| crystal | space group | system | method | remark | volume per atom [Å³/atom] | measured |
|---|---|---|---|---|---|---|
| HgCdSeTe | P4/nmm | - | DFT-r2SCAN | - | 26.3 | - |
| CoPtNi2Si5 | Imm2 | - | SevenNet-l3i5 (machine-learned potential) | doubtful: it relaxed to a cell whose proportions differ from the given one's by over 8% | 13.6 | - |
| YNaK$_{2}$Cl$_{6}$ | R$\bar{3}$ | - | DFT-PBEsol | - | 28.3 | - |
| LuNbO4 | P2/c | - | MACE-MPA-0 (machine-learned potential) | - | 12.1 | - |
| Zr4TiTaN6 | Amm2 | - | DFT-r2SCAN | - | 11.4 | - |
| C12Cl8N4S2 | C2/m | at 2 GPa | HSE06+D3 | - | 15.5 | - |
| bixbyite indium sesquioxide | Ia$\bar{3}$ | - | DFT-r2SCAN | - | 13.2 | volume = 12.94 Å³/atom (diffraction) |
| Cu6Sn | R-3m | - | SOGGA | - | 12.7 | - |
| cubic barium titanium oxide | - | -0.8% isotropic strain within the (001) plane | rigid-ion Morse (force field) | - | 12.7 | unstrained BaTiO3 (Pm-3m): volume = 12.86 Å³/atom (diffraction) |
| ZrSSe | Pmn21 | - | PET-MAD-S 1.6+D3(BJ) (machine-learned potential) | - | 24.5 | - |
| Au | R-3m | - | DFT-PBEsol | - | 17.0 | Au (Fm-3m): volume = 16.88 Å³/atom (293 K, diffraction) |
| AgAu$_{4}$Hf | C2/m | - | DFT-r2SCAN | doubtful: it relaxed to a cell whose proportions differ from the given one's by over 8% | 18.2 | - |